Computed values

* AgIn (P3m1, trigonal), (0001) biaxial strain, ε = +1.6%: MACE-MPA-0 (machine-learned potential) atomic volume 21.9 Å3/atom
* Sb2S3 (R-3m): PBE+D3(BJ) atomic volume 23.6 Å3/atom [measured: Sb2S3 (Pnma): volume = 24.25 Å³/atom (173 K, diffraction)]
* Sn2ZrS6, sheet, on the lattice of Sn2GeS6: DFT-HSE06 calculated Eg (direct) 2.122 eV
* NaFeNb2O6 (P4/mmm, tetragonal): DFT-PBEsol mean density of states in a window of roughly ±0.2 eV centred on EF 0.683 states/eV per atom, electron spin polarization in an energy window around EF -76.60 %, largest single-site spin moment (m_max) 3.425 μ_B